First-principles data

## Ag<sub>2</sub>CuSb (No. 31)
r2SCAN results
V/N: 18.0 A^3/atom

## delafossite CuAlO2 (R-3m), +2.4% biaxial strain in the (0001) plane
LDA results
V/N: 10.0 A^3/atom
measured: unstrained CuAlO2 (R-3m): volume = 10.04 Å³/atom (diffraction)

## Y<sub>6</sub>ScAlN<sub>8</sub> (No. 12)
r2SCAN results
V/N: 13.5 A^3/atom

## Sn3SiGe4 (P3m1), -1.2% biaxial strain in the (11-20) plane
GFN1-xTB (tight binding) results
V/N: 26.7 A^3/atom

## BiSbO<sub>4</sub> (No. 115), at a pressure of 10 GPa
optB88-vdW results
V/N: 12.7 A^3/atom
measured: BiSbO4 (C2/c) at ambient pressure: volume = 12.86 Å³/atom (293 K, diffraction)

## Ta<sub>2</sub>MoOs (No. 225), ε<sub>biax</sub> = -1.5% in the (001) plane
SevenNet-l3i5 (machine-learned potential) results
V/N: 16.4 A^3/atom

## ScBiO<sub>3</sub> (No. 8)
PBEsol results
V/N: 13.8 A^3/atom
measured: ScBiO3 (C2): volume = 13.73 Å³/atom (diffraction)

## Tb<sub>2</sub>Fe<sub>9</sub>Ni<sub>3</sub>As<sub>7</sub> (No. 174)
PBE results
V/N: 13.7 A^3/atom

## GaAlN2 (P4/mmm)
PW91 results
V/N: 9.2 A^3/atom

## rhombohedral BiI<sub>3</sub>
PBE+D3 results
V/N: 43.9 A^3/atom
measured: volume = 42.23 Å³/atom (diffraction)

## VNbO<sub>5</sub> (No. 6), ε<sub>biax</sub> = -0.8% in the (001) plane
PET-OMat-S+D3(BJ) (machine-learned potential) results
V/N: 12.4 A^3/atom

## TiGaSb (No. 43), ε<sub>biax</sub> = +0.8% in the (010) plane
PBEsol results
V/N: 18.2 A^3/atom

## Cd<sub>2</sub>Zn<sub>2</sub>S<sub>3</sub>Se (No. 156), +2.4% [1-100] uniaxial strain
PBE+D3(BJ) results
V/N: 22.9 A^3/atom

## BaSrZr<sub>2</sub>O<sub>6</sub> (No. 123), ε<sub>biax</sub> = +1.2% in the (001) plane
PBEsol results
V/N: 14.6 A^3/atom

## MgAl2CGe (P3m1)
r2SCAN results
V/N: 15.3 A^3/atom

## ordered Si<sub>0.5</sub>Sn<sub>0.5</sub> (No. 156), ε<sub>biax</sub> = -1.5% in the (0001) plane
MACE-MPA-0 (machine-learned potential) results
V/N: 27.0 A^3/atom

## Li3Bi (P63/mmc), -0.8% uniaxial strain along [0001]
PBE results
V/N: 21.0 A^3/atom

## HfZr3O8 (P1), -4.5% biaxial strain in the (001) plane
PBE results
V/N: 11.4 A^3/atom

## V<sub>9</sub>Co<sub>3</sub>InGa<sub>3</sub> (No. 6)
PBE results
V/N: 13.4 A^3/atom

## CaSO4 (F-43m), -2% uniaxial strain along [111]
PBEsol+D3(BJ) results
V/N: 25.0 A^3/atom
measured: unstrained CaSO4 (Cmcm): volume = 12.73 Å³/atom (diffraction)

## In<sub>3</sub>AuSn (No. 8), -1% [010] uniaxial strain
MACE-MPA-0 (machine-learned potential) results
remark: doubtful: it relaxed to a cell whose proportions differ from the given one's by over 8%
V/N: 25.7 A^3/atom

## NaLaTi<sub>2</sub>O<sub>6</sub> (No. 121), at a pressure of 4 GPa
PBEsol results
V/N: 11.2 A^3/atom

## Ba2FeWO6 (Fm-3m), -1% biaxial strain in the (001) plane
CHGNet 0.3.0 (machine-learned potential) results
V/N: 14.2 A^3/atom
measured: unstrained Ba2FeWO6 (Fm-3m): volume = 13.46 Å³/atom (diffraction)

## InGaNAs (No. 156)
PBE results
V/N: 19.7 A^3/atom

## ilmenite AgSbO<sub>3</sub> (No. 148)
SevenNet-0+D3(BJ) (machine-learned potential) results
V/N: 13.9 A^3/atom
measured: AgSbO3 (Fd-3m): volume = 13.44 Å³/atom (298 K, diffraction)

## CdMnS2 (Cm), +2.4% uniaxial strain along [100]
PET-OMat-S (machine-learned potential) results
V/N: 24.3 A^3/atom

## Si<sub>4</sub>C<sub>3</sub>Ge (No. 8), -3% [100] uniaxial strain
PBE results
V/N: 12.7 A^3/atom

## Ni2Cu3 (C2/m), -2.4% biaxial strain in the (001) plane
PBE results
V/N: 11.2 A^3/atom

## MnGaSe<sub>2</sub>Br (No. 10)
MACE-MPA-0 (machine-learned potential) results
remark: not the ground state
V/N: 25.4 A^3/atom

## ordered In<sub>0.5</sub>Ga<sub>0.5</sub>N (No. 156), P3m1 site ordering, fraction of unlike pairs = 12%
MACE-MPA-0+D3(BJ) (machine-learned potential) results
V/N: 13.6 A^3/atom

## BaAg<sub>2</sub>Se<sub>2</sub> (No. 139), ε<sub>biax</sub> = +1% in the (001) plane
SevenNet-0 (machine-learned potential) results
V/N: 25.7 A^3/atom

## GeSb2Se4 (I-4m2)
PBEsol results
V/N: 25.4 A^3/atom